First-principles data

r²SCAN gives rhombohedral KCuZnF6 (R-3, No. 148) a maximum local magnetic moment of 1.20 μ_B, a Js of 0.00 T and an energy change from FM to the most stable non-FM ordering of -41 meV per magnetic atom.
r2SCAN+U+rVV10 gives monoclinic Fe2TiCl6 (C2/m, No. 12) (remark: the magnetic order is undecided) a maximum local magnetic moment of 3.59 μ_B and a Js of 0.00 T.
r2SCAN+rVV10 predicts that monoclinic Li3Mg2Fe2N4 (C2, No. 5) has a maximum local magnetic moment of 3.37 μ_B, a Js of 0.11 T and an energy change from FM to the most stable non-FM ordering of -250 meV per magnetic atom.
r2SCAN+rVV10 gives monoclinic Eu2PO3N (C2/m, No. 12) a maximum local magnetic moment of 6.72 μ_B, a Js of 1.76 T and an energy change from FM to the most stable non-FM ordering of 3 meV per magnetic atom.
r²SCAN predicts that hexagonal GdAuIn (P-62m, No. 189) has a maximum local magnetic moment of 7.13 μ_B, a Js of 0.00 T and a spin polarization ratio at the Fermi energy (absolute value) of 0.0 %.
r2SCAN+U predicts that monoclinic CoVO3 (C2/m, No. 12) has a maximum local magnetic moment of 2.52 μ_B, a Js of 0.00 T and an energy change from FM to the most stable non-FM ordering of -19 meV per magnetic atom.
r2SCAN+U predicts that trigonal Cs2Ba2V3F12 (P-3, No. 147) has a maximum local magnetic moment of 2.24 μ_B, a Js of 0.00 T and an energy change from FM to the most stable non-FM ordering of -71.1 meV per magnetic atom.
r2SCAN+U gives CoF2 (I-42d) a maximum local magnetic moment of 2.54 μ_B, a Js of 0.00 T and an energy change from FM to the most stable non-FM ordering of -18 meV per magnetic atom. As measured, CoF2 (P42/mnm) has an ordered moment of 2.57 μB (for Co, at a low temperature).